First-principles data

Task: estimate the DFT-PBEsol result for rhombohedral Ba$_3$OS$_4$Si (#160) (P = 0.5 GPa).
Answer: volume 27 Å³/atom

Task: estimate the DFT-r2SCAN result for monoclinic GeSbTe$_3$ (#11) (+1.5% shear, axes [010] and [100]) (remark: doubtful).
Answer: density of states within about 0.2 eV of the Fermi level 0.531 states/eV per atom

Q: What does PET-OMat-S+D3(BJ) (machine-learned potential) give for rhombohedral C$_5$N$_4$ (#161) (+1% (11$\bar{2}$0) biaxial strain)?
A: The volume is 15 Å³/atom.

Q: What does GLLB-SC give for tetragonal ordered Mg$_{0.5}$Cd$_{0.5}$Se (#115)?
A: The hole mass (harmonic mean over directions) is 0.504 m_e.

Q: What does SCAN give for B2PAs (P3m1) (+2.4% biaxial strain in the (0001) plane, other dimensions held)?
A: The computed smallest direct gap is 2.342 eV.

Task: estimate the DFT-PBEsol result for La2Ni4RhB4 (Fmmm).
Answer: volume 13 Å³/atom

Q: What does DFT-PBEsol give for hexagonal ClCoHO (#186) (parallel magnetic moments)?
A: The volume is 12 Å³/atom.

Task: estimate the DFT-PBEsol result for tetragonal CoLiSiZr (#129).
Answer: volume 13 Å³/atom

Task: estimate the DFT-HSE06 result for CdHgZn2Te4 (Pm) (Pm order with 46% unlike pairs).
Answer: lattice constant a 6.353 Å, lattice constant b 4.481 Å, lattice constant c 8.992 Å, density 6.189 g/cm³ and mean distance to the nearest neighbour 2.701 Å

Q: What does HLE17 give for ZrP2O6H2 (P-3m1) (remark: doubtful)?
A: The hole mass (harmonic mean over directions) is 2.390 m_e.

Task: estimate the DFT (LDA) result for FeBr4 (I-42m).
Answer: density of states within about 0.2 eV of the Fermi level 0.751 states/eV per atom, spin polarisation near the Fermi level 96.73 % and largest spin moment on one atom 3.012 μB

Q: What does WC give for NaCrSe2 (P-3m1)?
A: The net moment is 0.8 μB/atom.
Experiment gives NaCrSe2 (R-3m) a saturation moment per atom of 0.75 μB (single crystal, in a saturating field, 2 K, SQUID magnetometry).

Q: What does mBEEF give for rhombohedral Sb$_2$SrZr (#166)?
A: The energy of formation is -0.9 eV/atom.

Q: What does MACE-MPA-0 (machine-learned potential) give for orthorhombic GeHfSiZr (#47)?
A: The volume is 19 Å³/atom.

Q: What does DFT-HSE06 give for tetragonal AsPd$_5$Sc (#123)?
A: The energy of formation is -0.9 eV/atom.

Task: estimate the DFT-HSE06 result for Pd4SnSb (P4mm) (on the lattice of Ag4SnSb).
Answer: computed band gap 0.0 eV